Calculated properties

- As1 In2 Sb1 (P3m1), ε_biax = +3% in the (0001) plane, all other strains zero: PBE calculated band gap 0.0 eV; vs experiment: InAs0.50Sb0.50 (alloy, zinc blende, F-43m): band gap = 0.11 eV (film, 5 K, magneto-infrared transmission)
- HfTiGeSi3 (C2), +4.5% shear strain between [001] and [010]: LDA mean distance to the nearest neighbour 2.566 Å, shortest distance from Si to its first shell of neighbours 2.541 Å, longest distance from Si to its first shell of neighbours 3.373 Å
- Sb2 Te3 (Pnma), -2.4% uniaxial deformation along [001]: PBE+D3(BJ) volume 32 Å³/atom; vs experiment: unstrained Sb2 Te3 (R-3m): volume = 31.24 Å³/atom (diffraction)
- Ge2 Ni3 Pt1 Si2 (Pm): MACE-MPA-0 (machine-learned potential) formation energy -0.4 eV/atom
- Ge3 O8 Zr1 (C222), ε_biax = +1% in the (001) plane, all other strains zero: rigid-ion Morse (force field) energy relative to the unstrained cell 3.350 meV/atom, mean in-plane stress, positive in tension 4.664 GPa
- Al1 Cu1 In1 (F-43m): SevenNet-0 (machine-learned potential) formation energy 0.0 eV/atom
- Cs2 Li1 S4 V1 (Fddd): r²SCAN mean electron effective mass 1.64 m_e
- β′-AgZn, (001) plane strained biaxially by -2.25%: WC (remark: doubtful) energy relative to the unstrained cell 2.414 meV/atom
- Ge1 O8 Si2 Sn1 (P2/m), (001) plane strained biaxially by +1.5%: PBEsol mean electron effective mass 0.28 m_e
- ZrTaSiGe (Pmm2), at 4 GPa: PBE lattice constant a 3.736 Å, lattice constant b 7.644 Å, lattice constant c 4.775 Å, density 9.081 g/cm³, mean distance to the nearest neighbour 2.657 Å, shortest distance from Si to its first shell of neighbours 2.630 Å
- Mg1 Pb2 S2 Se1 (Imm2): GLLB-SC mean electron effective mass 0.27 m_e
- Ge7 Si1 (P-43m), ε_biax = +2% in the (110) plane, all other strains zero: PBEsol mean distance to the nearest neighbour 2.462 Å, shortest distance from Si to its first shell of neighbours 2.444 Å, longest distance from Si to its first shell of neighbours 2.460 Å
- Br1 I1 K2 (P4/mmm): PBE shear modulus (Hill average) 5.42 GPa, Young's modulus (Hill average) 14.41 GPa, elastic constant C11 36.03 GPa, elastic constant C12 3.02 GPa, elastic constant C13 3.52 GPa
- CsBi (P21/c): PBE+D3(BJ) calculated smallest direct gap 0.298 eV
- 33R-SiC (R3m), -0.8% uniaxial strain along [0001]: Tersoff (force field) volume 10 Å³/atom; vs experiment: unstrained SiC (P3m1): volume = 10.34 Å³/atom (diffraction)
- Mo1 Ti1 (Pm-3m): PET-OMat-S (machine-learned potential) (remark: without LO-TO splitting) highest zone-center phonon frequency 243 cm-1
- O6 Sr2 Ti1 Zr1 (P4/mmm): r²SCAN (remark: doubtful) mean electron effective mass 0.74 m_e
- Hf1 Ni1 O3 (R-3): AM05 largest spin moment on one atom 1.554 μB
- Ge1 Mn4 P8 (I4_1/a): PBE volume 16 Å³/atom
- wurtzite ZnSe (P6_3mc), -0.8% uniaxial deformation along [0001]: LDA energy relative to the unstrained cell 0.464 meV/atom, uniaxial stress, positive in tension -0.851 GPa
- Cd4 S1 Se3 (P-43m): r²SCAN lattice constant a 6.074 Å, density 5.325 g/cm³, mean distance to the nearest neighbour 2.599 Å
- Ge1 Hf1 O6 Si1 (P2): PBE (remark: doubtful) mean electron effective mass 0.69 m_e
- C1 Ge3 Pb1 Si3 (Cm): LAK (remark: doubtful: it includes the strain energy of another functional's geometry) formation energy 0.3 eV/atom
- Bi1 Cu1 Nb2 O6 (Pmm2): PBE calculated band gap 0.3 eV
- Cu1 In1 Te2 (P3m1): r²SCAN volume 30 Å³/atom; vs experiment: Cu1 In1 Te2 (I-42d): volume = 29.33 Å³/atom (diffraction)
- Zn2HgSeTe2 (I-4m2), on the lattice of Cd2HgSeTe2: PBEsol mean distance to the nearest neighbour 2.717 Å, mean distance from the Zn site to its 4 nearest neighbours 2.690 Å
- As2 In3 P1 (Imm2): PBE lattice constant a 4.320 Å, lattice constant b 12.96 Å, lattice constant c 6.109 Å, density 5.100 g/cm³, mean distance to the nearest neighbour 2.617 Å
- Ge1 Mo1 Pd1 (P4/nmm): r²SCAN lattice constant a 3.777 Å, lattice constant c 6.680 Å, density 9.585 g/cm³, mean distance to the nearest neighbour 2.586 Å
- GaAlO3 (R3c), +0.75% biaxial strain in the (0001) plane: PBEsol volume 9 Å³/atom
- Cr1 N2 W1 (R-3m): HSE06 (remark: not the ground state) calculated band gap 0.0 eV
- cubic BaCl2, -0.75% uniaxial deformation along [001]: GW (G0W0 from PBE) calculated smallest direct gap 7.793 eV
- Cd6 Mo1 (Fm-3m): PBEsol density 8.732 g/cm³, mean distance to the nearest neighbour 2.959 Å, lattice constant a 8.369 Å, mean distance from the Cd site to its 10 nearest neighbours 2.959 Å